First-principles data

formula & symmetry & case & measured & method & remark & result \\
\hline
tetragonal LaC$_{2}$ & I4/mmm & P = 4 GPa & - & GGA-PBEsol & - & lowest zone-centre optic mode frequency (negative when imaginary) 307.4 cm-1 \\
fluorite-type LuH$_{2}$ & - & - & resistivity = 9.3 μΩ cm (cubic fluorite, 295 K, four-probe resistivity) & r2SCAN meta-GGA & - & room-temperature resistivity 14.0 μΩ-cm \\
ε-TiH2 & I4/mmm & at 9 GPa & - & DFT-LDA & doubtful & Fermi-surface average of v$_{F}$ 2.938 10⁵ m/s \\
3C-SiC & F-43m & +2.4% uniaxial strain along [110] & - & PET-MAD-S 1.6 (machine-learned potential) & - & strain energy 7.387 meV/atom; tension-positive uniaxial stress 9.540 GPa \\
antiperovskite Sr3PbO & Pm-3m & - & volume = 27.32 Å³/atom (diffraction) & PET-OMAD-S (machine-learned potential) & - & volume 26.8 A^3/atom \\
cubic perovskite KTaO$_{3}$ & - & P = 10 GPa & - & LAK & doubtful & hole conductivity effective mass (directional harmonic mean) 1.452 m₀ \\
gamma-TiCu & P4/nmm & - & - & GGA-PBE & - & density of states within about 0.2 eV of the Fermi energy 0.597 states/eV per atom; Fermi-surface average of v$_{F}$ 3.807 10⁵ m/s \\
rock salt TiC & Fm$\bar{3}$m & biaxially strained by +0.8% in the (110) plane & - & GFN1-xTB (tight binding) & - & strain energy 2.012 meV/atom; half-trace of the in-plane stress tensor (compression negative) 3.849 GPa \\
WMoCuAl$_{5}$ & P4/mmm & - & - & r2SCAN meta-GGA & - & formation energy from the elements -0.24 eV/atom \\
Ag2Cd & R-3m & - & - & GGA-PBEsol & - & density of states within about 0.2 eV of the Fermi energy 0.269 states/eV per atom; intraband plasma frequency ω$_{p}$ (isotropic average) 8.133 eV; ab-plane unscreened plasma frequency 7.897 eV; bare c-axis plasma frequency ω$_{p}$,c 8.587 eV; orientationally averaged ρλ figure of merit 10.15 10⁻¹⁶ Ω m²; product of resistivity and electron mean free path in the ab plane 10.42 10⁻¹⁶ Ω m² \\
GaAlN2 & P3m1 & - & - & GLLB-SC & - & hole conductivity effective mass (directional harmonic mean) 0.920 m₀ \\
AuPdIn & F$\bar{4}$3m & - & - & GGA-PBEsol & - & orientationally averaged ρλ figure of merit 8.753 10⁻¹⁶ Ω m² \\
Mg6SbAs3 & Cm & - & - & optB88-vdW & - & hole conductivity effective mass (directional harmonic mean) 0.154 m₀; formation energy referenced to the P$\bar{3}$m1 phases of Mg$_{3}$Sb$_{2}$ and Mg$_{3}$As$_{2}$ 16.51 meV/atom \\
cubic Rb$_{2}$S & - & - & - & r2SCAN+rVV10 & - & average electron effective mass 0.35 m₀ \\
Ti$_{2}$VCN$_{2}$ & I4mm & - & - & GGA-PBE & doubtful: it includes the strain energy of another functional's geometry & formation energy from the elements -1.25 eV/atom \\
LaVBN & P4/nmm & - & - & GGA-PBE & - & formation energy from the elements -0.78 eV/atom \\
W$_{3}$Ru & Pm$\bar{3}$m & in the unit cell of W$_{3}$Ni & - & GGA-PBEsol & - & density of states within about 0.2 eV of the Fermi energy 0.904 states/eV per atom; Fermi-surface average of v$_{F}$ 6.325 10⁵ m/s; intraband plasma frequency ω$_{p}$ (isotropic average) 8.875 eV; orientationally averaged ρλ figure of merit 4.619 10⁻¹⁶ Ω m² \\
AlB2-type TiB$_{2}$ & P6/mmm & - & - & GGA-PBE & - & density of states within about 0.4 eV of the Fermi energy 0.136 states/eV per atom \\
wurtzite GaN & P63mc & - & volume = 11.52 Å³/atom (diffraction) & DFT-LDA & - & volume 11.2 A^3/atom \\
LiAlSi & P4/nmm & - & LiAlSi (F-43m): volume = 17.38 Å³/atom (diffraction) & GGA-PBEsol & - & volume 17.4 A^3/atom \\
ordered Na$_{0.75}$Li$_{0.25}$I & Pm$\bar{3}$m & - & - & HSE06@PBE & - & calculated electronic band gap 4.72 eV \\
ZrCu & P4/nmm & - & ZrCu (amorphous): density = 7.3 g/cm³ (metallic glass) & GGA-PBEsol & - & volumetric mass density 7.631 g/cc; mean distance to the closest neighbouring atom 2.682 Å; a 3.256 Å; length of lattice vector c 6.355 Å; average Zr-site bond length (14 nearest neighbors) 3.056 Å \\
TiVC2 & P4/mmm & - & - & GGA-PBEsol & - & volume 9.3 A^3/atom \\
rock-salt BaS & Fm-3m & -1.5% biaxial strain in the (111) plane & - & GGA-PBEsol & - & average electron effective mass 0.42 m₀ \\